TaNbVN3 [R3], Mo substituting for Ta, 1 in 4; GGA-PBE; substitution energy: 1.26 eV
FeSb2(010) [No. 58], 16.3 Å film; GGA-PBE; work function: 4.70 eV
Be3ZnSTeSe2 [No. 8]; MACE-MPA-0+D3(BJ) (machine-learned potential); cell volume per atom: 18.9 Å³/atom
Bi3SbTe6 [No. 6]; PBE+D3(BJ); E_form: -0.20 eV atom⁻¹
ZrTi4N5 [No. 87]; PET-OMat-S (machine-learned potential); shear modulus (VRH average): 141.5 GPa; VRH Young's modulus: 358.5 GPa; stiffness matrix element C11: 474.9 GPa; stiffness matrix element C12: 151.8 GPa; stiffness matrix element C13: 138.3 GPa; stiffness matrix element C33: 501.8 GPa
TiNiSi4 [R-3m]; LAK; electronic DOS in a window of about ±0.4 eV centered on the Fermi energy: 0.307 states/eV per atom
GaAlAs2 [No. 8], substitutional Se on the As site (site 1 of 4), under -0.8% of biaxial strain in the (100) plane ({0001} on the underlying hexagonal axes), 6.25% Se; GGA-PBEsol; a-axis lattice constant: 14.95 Å; b-axis length: 3.983 Å; unit cell dimension c: 6.884 Å; average bond length at the dopant site (4 nearest neighbors): 2.545 Å; relative variation of the volume per atom: 0.233 %
2H-WS2 [No. 194], 2D sheet, 4 layers; rev-vdW-DF2; CBM depth below vacuum: 4.26 eV; vs experiment: WS2 (R3m): electron affinity 3.62 eV (film, 1 layer, inverse photoemission with UPS)
LiCoAs [No. 129]; WC; electronic DOS in a window of about ±0.2 eV centered on the Fermi energy: 0.779 states/eV per atom
HfTaSi [Pnma], (010) surface, 7.2 Å film; GGA-PBEsol; work function: 3.87 eV
3C-SiC [No. 216], substitutional Ga on the Si site, 1 in 27; HSE; calculated largest E_g near the Fermi energy: 2.034 eV; calculated electronic gap between occupied and empty levels: 0.000 eV; vs experiment: undoped SiC (3C, F-43m): band gap 2.2 eV (298 K)
Na2MgSeS [No. 24]; PBEsol+D3(BJ); calculated bandgap: 2.61 eV
CaPd2Ge2(100) [No. 139], 8.5 Å film; LDA; work function: 4.32 eV
Y2TaNbO8 [C2]; GGA-PBEsol; cell volume per atom: 12.0 Å³/atom
TiSi2, (100) film, about 7 Å thick, with Ta for the outermost Ti; LDA; calculated bandgap: 0.00 eV
BiSb2AsSeTe5 [No. 8]; PBE+D3(BJ); BiSb3SeTe5–BiAs3SeTe5 mixing energy (Cm endmembers as reference): 13.34 meV per atom